First-principles data

crystal & space group & system & functional & remark & calculated electronic band gap [eV] & experiment \\
\hline
Al8As7Sb & No. 6 & (001) in-plane biaxial strain of -1% & HSE06@PBE & - & 1.85 & - \\
Li6NBr3 & No. 225 & at 12 GPa & rSCAN & - & 2.97 & - \\
PbCdSeTe & No. 160 & in the PbZnSeTe lattice & HSE06@PBE & - & 0.69 & - \\
Li2BiNbO6 (lithium bismuth niobium oxide) & No. 146 & - & HSE06 & - & 2.65 & - \\
SrCaZrTiO6 & No. 82 & under uniaxial strain of +2% in the [100] direction, other dimensions fixed & r2SCAN & - & 3.33 & - \\
WMoS2Se2 & Cm & -0.8% uniaxial strain along [010] & HSE06@PBE & - & 1.24 & WMoS2Se2 (alloy, P63/mmc): optical gap 1.74 eV (nanostructure, UV-Vis absorbance) \\
epsilon-FeSi & No. 198 & [001] axis strained uniaxially by -1% & GW (G0W0@PBE) & doubtful: the k-points may have missed a band edge, or a crossing of bands & 0.22 & unstrained FeSi (B20, P213): band gap 0.05 eV (at low temperature, approximate) \\
InB3N3P & No. 25 & - & revPBE+D3(BJ) & - & 0.20 & - \\
InGa5P3As3 & No. 8 & (001) in-plane biaxial strain of -1.5% & r2SCAN & - & 1.12 & - \\
HfS2 (hafnium sulfide) & No. 186 & - & HSE06@PBE & - & 1.86 & HfS2 (P-3m1): band gap 2.06 eV (an indirect gap, at 20 K, by optical transmittance and thermoreflectance, on a single crystal) \\
cubic WO3 & - & - & GW (G0W0@PBE) & - & 1.14 & WO3 (P21/c): band gap 2.75 eV \\
Li2BiSbS4 & No. 51 & at 0.5 GPa & HSE06 & - & 0.00 & - \\
Si2N2O & Cmc21 & - & LDA & - & 5.66 & - \\
rhombohedral LaAlO3 & - & - & PBE & - & 4.04 & band gap 5.6 eV (perovskite) \\
CdAlS2Cl & P2/m & at 1.5 GPa & PBEsol+D3(BJ) & - & 1.39 & - \\
HfPtS4 (hafnium platinum sulfide) & - & isolated sheet & HSE03 & - & 1.45 & - \\
Sc2Ge2Se5 & - & isolated sheet & r2SCAN+rVV10 & - & 1.00 & - \\
InAlN2 (indium aluminum nitride) & No. 156 & - & LDA & - & 1.09 & Al0.5In0.5N (alloy, wurtzite, P63mc): optical gap 2.56 eV (film, sputtered on sapphire, degenerate n-type 10^20-10^21 cm-3, Burstein-Moss shifted) \\
2H-AgGaO2 & P63/mmc & -2.4% biaxial strain in the (0001) plane & GW (G0W0@PBE) & - & 1.64 & unstrained AgGaO2 (R-3m): optical gap 2.4 eV (powder, optical onset) \\
K2ClBr & R-3m & +3% uniaxial strain along [11-20], other dimensions held & HSE06@PBE & - & 5.53 & - \\
ScInAl2N4 & Pm & +0.5% biaxial strain in the (100) plane & PBEsol & - & 2.12 & - \\
Ag2CuIn intermetallic & No. 123 & at 16 GPa & AM05 & - & 0.00 & - \\
GeSi7 & No. 38 & at 6 GPa & GLLB-SC & - & 0.72 & - \\
KCo2Zn9 intermetallic & No. 191 & at 3 GPa & r2SCAN & - & 0.00 & - \\